[LAK] B82 InNi2, external pressure of 10 GPa (remark: doubtful: the average over energy may be far from the value at the Fermi level itself, and can even change the other way): density of states within about 0.2 eV of the Fermi level = 0.591 states/eV per atom
[rev-vdW-DF2] AsGe2NbTe5 [P3m1]: density of states within about 0.2 eV of the Fermi level = 0.517 states/eV per atom
[DFT (PBEsol)] HfNi2Si2 [I4/mmm], (001) in-plane biaxial strain of +2%, no out-of-plane cell relaxation: density of states within about 0.2 eV of the Fermi level = 0.505 states/eV per atom, energy relative to the unstrained cell = 12.00 meV/atom, mean in-plane stress, positive in tension = 7.142 GPa
[r2SCAN+rVV10] CuGe2SrZn [I-4m2]: density of states within about 0.2 eV of the Fermi level = 0.211 states/eV per atom
[DFT (r2SCAN)] silver gallium telluride (AgGaTe2) [C2/m], in the AuGaTe2 lattice: density of states within about 0.2 eV of the Fermi level = 0.473 states/eV per atom, mean Fermi velocity = 6.566 10⁵ m/s
[rev-vdW-DF2] Ge2Si2TiV [F222], in the HfTiGe2Si2 lattice: density of states within about 0.2 eV of the Fermi level = 0.469 states/eV per atom
[DFT (PBEsol)] NbSe5Ta [Pm]: density of states within about 0.2 eV of the Fermi level = 0.595 states/eV per atom
[WC] NbO4V [P-4m2], in the LuNbO4 lattice: density of states within about 0.2 eV of the Fermi level = 0.346 states/eV per atom, spin polarisation near the Fermi level = 87.09 %, largest spin moment on one atom = 1.730 μB
[DFT (PBEsol)] B2SbN [P-4m2]: density of states within about 0.2 eV of the Fermi level = 0.353 states/eV per atom, mean Fermi velocity = 6.345 10⁵ m/s
[DFT (r2SCAN)] B2 CoTi [Pm-3m]: density of states within about 0.2 eV of the Fermi level = 0.603 states/eV per atom, mean Fermi velocity = 4.181 10⁵ m/s, spin polarisation near the Fermi level = 64.85 %, shear modulus (Hill average) = 87.54 GPa, Young's modulus (Hill average) = 222.2 GPa, elastic constant C11 = 273.0 GPa; vs measured: shear modulus 54 GPa, Young's modulus 143 GPa, C11 203 GPa (rectangular parallelepiped resonance)
[DFT (r2SCAN)] BaLaO6Ti2 [Fm-3m]: density of states within about 0.2 eV of the Fermi level = 0.271 states/eV per atom
[DFT (PBE)] MnNiO4Pd2 [C2/m]: density of states within about 0.2 eV of the Fermi level = 0.471 states/eV per atom, spin polarisation near the Fermi level = -10.76 %
[DFT (r2SCAN)] FeO2Pb [P4/mmm]: density of states within about 0.2 eV of the Fermi level = 0.267 states/eV per atom, mean Fermi velocity = 3.329 10⁵ m/s, spin polarisation near the Fermi level = -56.05 %, largest spin moment on one atom = 3.403 μB
[optB88-vdW] In2SSeTe [R3m]: density of states within about 0.2 eV of the Fermi level = 0.278 states/eV per atom
[DFT (PBEsol)] GdIr4Mg [F-43m]: density of states within about 0.2 eV of the Fermi level = 0.934 states/eV per atom, spin polarisation near the Fermi level = 7.06 %, largest spin moment on one atom = 6.790 μB
[SCAN] IrNi3Si2 [P-3m1]: density of states within about 0.2 eV of the Fermi level = 0.379 states/eV per atom
[rev-vdW-DF2] AuIn2SbSn2 [R3m], biaxially strained by -1.2% in the (0001) plane: density of states within about 0.2 eV of the Fermi level = 0.449 states/eV per atom, mean in-plane stress, positive in tension = -0.504 GPa
[DFT (LDA)] silver aluminum telluride (AgAlTe2) [Amm2]: density of states within about 0.2 eV of the Fermi level = 0.233 states/eV per atom, mean Fermi velocity = 9.451 10⁵ m/s
[AM05] rock-salt tantalum carbide: density of states within about 0.2 eV of the Fermi level = 0.308 states/eV per atom, mean Fermi velocity = 9.788 10⁵ m/s
[DFT (PBEsol)] C5Hf2Nb2V [R3m]: density of states within about 0.2 eV of the Fermi level = 0.344 states/eV per atom
[DFT (PBEsol)] CrMoN2 [R-3m] (remark: not the ground state): density of states within about 0.2 eV of the Fermi level = 0.556 states/eV per atom, spin polarisation near the Fermi level = 39.96 %, largest spin moment on one atom = 2.821 μB
[DFT (PBE)] Ge2HfSi2Ti [C2], uniaxially strained by +0.8% along [001]: density of states within about 0.2 eV of the Fermi level = 0.356 states/eV per atom, energy relative to the unstrained cell = 0.845 meV/atom, uniaxial stress, positive in tension = 2.134 GPa
[RPBE] HfSi4TaV2 [Pmmm]: density of states within about 0.2 eV of the Fermi level = 0.575 states/eV per atom
[DFT (PBEsol)] BInSi [P63/mmc]: density of states within about 0.2 eV of the Fermi level = 0.242 states/eV per atom
[DFT (PBEsol)] TaNbV4 [F-43m]: density of states within about 0.2 eV of the Fermi level = 1.508 states/eV per atom
[AM05] PtNiTe2 [R3m], +1.6% biaxial strain in the (0001) plane: density of states within about 0.2 eV of the Fermi level = 0.523 states/eV per atom, mean Fermi velocity = 6.706 10⁵ m/s
[DFT (PBE)] FePdPt [Imm2], in the FePtNi lattice: density of states within about 0.2 eV of the Fermi level = 0.739 states/eV per atom, mean Fermi velocity = 4.050 10⁵ m/s, spin polarisation near the Fermi level = -14.78 %, largest spin moment on one atom = 2.904 μB
[PBE+D3(BJ)] LiS6Ti3 [P-3m1], (0001) in-plane biaxial strain of +3%, no out-of-plane cell relaxation: density of states within about 0.2 eV of the Fermi level = 0.453 states/eV per atom, energy relative to the unstrained cell = 16.89 meV/atom, mean in-plane stress, positive in tension = 5.006 GPa
[RPBE] AlB2-type titanium diboride: density of states within about 0.2 eV of the Fermi level = 0.133 states/eV per atom
[DFT (r2SCAN)] NiLiSe2S2 [P2/m]: density of states within about 0.2 eV of the Fermi level = 0.524 states/eV per atom
[DFT (PBE)] Hf4C3N [Pm-3m]: density of states within about 0.2 eV of the Fermi level = 0.170 states/eV per atom
[DFT (PBE)] α-titanium [P63/mmc]: density of states within about 0.2 eV of the Fermi level = 1.086 states/eV per atom